Calculated properties

According to PBEsol, PtFeCoNi5 (space group Immm) has a volume of 11 Å³/atom.

According to LDA, the (010) surface of InGaAlAs3 (space group Imm2) (6.2 Å film) (remark: doubtful: it includes the strain energy of another functional's geometry) has a surface energy of 0.8 J/m2.

At the SCAN level, a neutral He interstitial in Ge5C (space group P3m1) (24-atom cell, C-rich) (remark: doubtful: it includes the strain energy of another functional's geometry) shows a formation energy of 0.9 eV.

At the PBE level, the (100) surface of Pb5S2Se3 (space group I4/mmm) (6.4 Å film) (remark: doubtful: it includes the strain energy of another functional's geometry) shows a surface energy of 0.5 J/m2.

At the PBEsol level, the (100) face of GaPd2Sb (space group Pmn21) (3.7 Å thick layer) shows a mean distance to the nearest neighbour of 2.453 Å, a distance between the film's outermost nuclei of 2.700 Å and a shortest distance between two atoms of 2.389 Å.

According to AM05, the (0001) surface of In2O3 (space group P3121) (4.9 Å film) has an electron affinity of 5.5 eV. In the lab, In2O3 (Ia-3) shows an electron affinity of 4.5 eV.

At the MACE-MPA-0 (machine-learned potential) level, the (11-20) face of NaCrS2 (sodium thiochromite) (space group P-3m1) (5.3 Å thick layer) shows a surface energy of 0.7 J/m2.

According to r2SCAN, a sheet of GeSSe (remark: doubtful) has an electron affinity of 5.9 eV.

At the HSE06 level, the (110) surface of zinc-blende AlAs (space group F-43m) (4.0 Å film) shows an electron affinity of 3.4 eV. Experimentally, AlAs (zincblende, F-43m) has an electron affinity of 3.5 eV (298 K).

At the PBEsol level, substitutional Cu on the Ni site (next to 2 Fe and 10 Ni) in FeNi3 (space group Cmmm) (8.33% Cu doping) shows a density of states within about 0.4 eV of the Fermi level of 1.054 states/eV per atom, a spin polarisation near the Fermi level of -57.47 %, a net spin moment of the cell of 17.05 μB and a largest spin moment on one atom of 2.622 μB.

According to PET-MAD-S 1.6 (machine-learned potential), the (11-20) face of Ga2InPSb2 (space group P3m1) (6.5 Å thick layer) has a surface energy of 0.5 J/m2.

At the PBE level, Hf5Se6Te4 (space group P3m1) shows a density of states within about 0.4 eV of the Fermi level of 0.212 states/eV per atom.

At the PBEsol level, SnSiO4 (space group P-421m) (remark: doubtful: it includes the strain energy of another functional's geometry) shows a formation energy of -2.2 eV/atom.

At the rev-vdW-DF2 level, neutral antisite W on the Mo sublattice in WMoS4 (space group P-6m2) ((0001)-oriented, in-plane biaxial strain of +1.6%, supercell size 24 atoms) shows a mean outward shift of the defect site's first shell of neighbours of -0.001 Å and a largest shift of a host atom of 0.006 Å.

According to SevenNet-l3i5 (machine-learned potential), ScLuYLaO6 (space group R3) has a volume of 16 Å³/atom.

At the PBE level, the (001) face of SnS2 (stannic sulfide) (space group Fd-3m) (10.6 Å thick layer) shows a mean distance to the nearest neighbour of 2.550 Å, a distance between the film's outermost nuclei of 8.412 Å and a shortest distance between two atoms of 2.491 Å.

At the PBE level, the (100) surface of WMoSi4 (space group C2/m) (7.8 Å film) shows a work function of 4.4 eV.

At the HSE06@PBE level, a sheet of alpha-stannous selenide (thickness 1 layer) (remark: doubtful: differences from other cells or methods may come from unequal k-meshes, smearings or other settings) shows an ionization energy of 4.5 eV. As measured, SnSe (orthorhombic (GeS-type, Pnma)) has an ionisation energy of 4.92 eV ((100) face, XPS secondary cut-off).

At the PBE level, the (100) face of MnP-type zirconium monotelluride (7.4 Å thick layer) shows a density of states within about 0.2 eV of the Fermi level of 0.671 states/eV per atom.

At the PET-MAD-S 1.6 (machine-learned potential) level, VTiSi4 (space group F222) shows a shear modulus (Hill average) of 130.8 GPa and a Young's modulus (Hill average) of 305.2 GPa.

According to r2SCAN, the neutral Ge self-interstitial in GeSi2 (space group P-3m1) (-1.2% biaxial strain in the (0001) plane (cubic {111}), 54-atom supercell) has a computed widest gap near the Fermi level of 0.443 eV and a computed gap between filled and empty levels of 0.000 eV.

At the LDA level, a neutral Nb-site vacancy in Al6WNb (space group P4/mmm) (32-atom supercell, referenced to the pure elements) (remark: doubtful: it includes the strain energy of another functional's geometry) shows a formation energy of 2.4 eV.

According to MACE-MPA-0 (machine-learned potential), a neutral Li interstitial in SrMg2FeH8 (space group P-3m1) (36-atom cell, from the pure elements) has a formation energy of 0.3 eV.

At the PBEsol level, the (10-10) face of Bi2Se (space group P-3m1) (3.6 Å thick layer) shows a mean distance to the nearest neighbour of 2.792 Å, a distance between the film's outermost nuclei of 2.915 Å and a shortest distance between two atoms of 2.685 Å.